First-principles data

Task: estimate the r2SCAN+D3(BJ) result for monoclinic BiSbSeTe2 (P2/m, no. 10).
Answer: formation energy per atom -0.3 eV/atom

Task: estimate the MACE-MPA-0 (machine-learned potential) result for trigonal Zr2N (P-3m1, no. 164).
Answer: mean atomic volume 16 A^3/atom

Task: estimate the HSE result for orthorhombic lithium zirconate (Li2ZrO3) (Cmmm, no. 65).
Answer: formation energy per atom -2.8 eV/atom
Experimentally, Li2ZrO3 (C2/c) has a formation enthalpy of -1762.3 kJ/mol (298 K).

Q: What does HLE16 give for AuGeAs (R3m)?
A: The harmonic average of the effective mass of holes over crystal directions is 0.150 m_0.

Task: estimate the PBEsol+SOC result for tetragonal VZnAg2Te4 (I-4, no. 82).
Answer: mean density of states in a window of roughly ±0.2 eV centred on E_F 0.365 states/eV per atom, max. atomic spin moment m_s 1.303 Bohr magnetons and highest atom-resolved orbital moment m_L in absolute value 0.019 Bohr magnetons

Q: What does MACE-MPA-0 (machine-learned potential) give for rhombohedral Hf3Sb2 (R-3m, no. 166) (remark: without LO-TO splitting)?
A: The ω_max(Γ) is 152 cm⁻¹.

Task: estimate the HSE result for rhombohedral BeK2Cs2As2 (R-3m, no. 166).
Answer: mean atomic volume 40 A^3/atom

Task: estimate the OFR2 result for tetragonal HgCu2SiSe4 (I-42m, no. 121) (-4.5% biaxial strain in the (001) plane).
Answer: mean atomic volume 21 A^3/atom

Task: estimate the DFT-LDA result for AgLiSn2Br6 (R3).
Answer: calculated lowest direct bandgap 2.713 eV

Task: estimate the mBEEF result for rhombohedral Mo2V3 (R-3m, no. 166) (at 12 GPa).
Answer: mean density of states in a window of roughly ±0.2 eV centred on E_F 0.732 states/eV per atom

Task: estimate the r²SCAN result for rhombohedral InLuTe2 (R3m, no. 160).
Answer: crystal density 6.793 g/cm^3, average distance from each atom to its closest neighbor 3.136 Å, a-axis length 4.316 Å, c-axis length 24.77 Å and average nearest-neighbor distance at the 3-coordinate Te site 3.038 Å

Q: What does HSE give for tetragonal Ir3Ru3MoTi (P4mm, no. 99)?
A: The calculated band gap is 0.0 eV.

Q: What does r²SCAN give for hexagonal AlReB4 (P6/mmm, no. 191)?
A: The calculated band gap is 0.0 eV.

Q: What does SevenNet-l3i5 (machine-learned potential) give for tetragonal PtSc2O2 (I4/mmm, no. 139)?
A: The lowest optical phonon frequency at Γ (imaginary shown as negative) is 49.27 cm⁻¹.

Task: estimate the HSE result for Ag9Li (P4/mmm) (remark: doubtful: it relaxed to a cell whose proportions differ from the given one's by over 8%).
Answer: mean atomic volume 17 A^3/atom

Task: estimate the PET-MAD-S 1.6 (machine-learned potential) result for tetragonal CuAgZr2 (P4mm, no. 99).
Answer: C44 59.53 GPa, Poisson's ratio from the Hill-averaged bulk and shear moduli 0.307, longitudinal wave speed c_L in a polycrystal 4.547 km/s, aggregate shear-wave velocity V_S 2.400 km/s and θ_D from the mean sound velocity 300.3 K

Task: estimate the HISS result for zinc-blende indium antimonide (F-43m, no. 216) (+2% uniaxial strain along [110]).
Answer: mean atomic volume 35 A^3/atom
In the lab, unstrained InSb (F-43m) shows a volume of 33.98 Å³/atom (diffraction).

Task: estimate the HSE result for tetragonal TiZr2Mg (P4/mmm, no. 123) (remark: doubtful: it includes the strain energy of another functional's geometry).
Answer: formation energy per atom 0.0 eV/atom

Q: What does HSE give for monoclinic Pt2Cs4S2TeSe (Cm, no. 8) (at 6 GPa)?
A: The calculated lowest direct bandgap is 2.281 eV.

Q: What does PET-OMAD-S (machine-learned potential) give for tetragonal W3Hf (P4/mmm, no. 123) (remark: without LO-TO splitting)?
A: The ω_max(Γ) is 210 cm⁻¹.

Task: estimate the r²SCAN result for trigonal Al2InScO6 (P-3m1, no. 164) (at 4 GPa) (remark: without LO-TO splitting).
Answer: ω_max(Γ) 820 cm⁻¹

Task: estimate the GGA-PBEsol result for MgHgS2 (Pmc21).
Answer: conduction-band effective mass 0.16 m_0

Task: estimate the GGA-PBEsol result for orthorhombic MoTiSi (Ima2, no. 46).
Answer: calculated band gap 0.0 eV

Q: What does r2SCAN50 give for monoclinic SnW2S3Se3 (Cm, no. 8) (-1.6% biaxial strain in the (001) plane)?
A: The calculated band gap is 2.7 eV.

Q: What does PET-OMat-S (machine-learned potential) give for tetragonal In2Cu4TiMg (P4/mmm, no. 123)?
A: The shear modulus (VRH average) is 34.70 GPa, the Hill Young's modulus E_H is 92.72 GPa, the C11 is 171.0 GPa, the C12 is 20.64 GPa, the C13 is 89.03 GPa and the C33 is 110.0 GPa.

Task: estimate the HSEsol result for monoclinic MoTeS4 (P2/m, no. 10) (+1% biaxial strain in the (100) plane).
Answer: magnetic moment 0.3 Bohr magnetons per atom

Task: estimate the r²SCAN result for AgPt2Cu (Pmmm).
Answer: lowest optical phonon frequency at Γ (imaginary shown as negative) 64.24 cm⁻¹

Q: What does PET-OMAD-S (machine-learned potential) give for TaNb3Pt4 (Fmm2)?
A: The formation energy per atom is -0.7 eV/atom.

Task: estimate the r²SCAN result for tetragonal Sc2Ba2P2O (I4/mmm, no. 139).
Answer: lowest optical phonon frequency at Γ (imaginary shown as negative) 56.40 cm⁻¹

Task: estimate the r2SCAN+rVV10 result for tetragonal Cu8PtNi (P4/m, no. 83).
Answer: mean density of states in a window of roughly ±0.4 eV centred on E_F 0.432 states/eV per atom and E_mix (ref. PtCu4 and NiCu4, both I4/m) 4.699 meV per atom

Q: What does r2SCAN+D3(BJ)-ATM give for orthorhombic WMg2O5 (Cmcm, no. 63)?
A: The formation energy per atom is -2.7 eV/atom.

Q: What does HSE give for orthorhombic RuCoNb4Ta4 (Cmmm, no. 65)?
A: The mean density of states in a window of roughly ±0.4 eV centred on E_F is 0.582 states/eV per atom, the spin polarization near E_F is 10.09 %, the max. atomic spin moment m_s is 1.854 Bohr magnetons and the E_mix (ref. Ta2Nb2Ru and Ta2Nb2Co, both I4/mmm) is -94.70 meV per atom.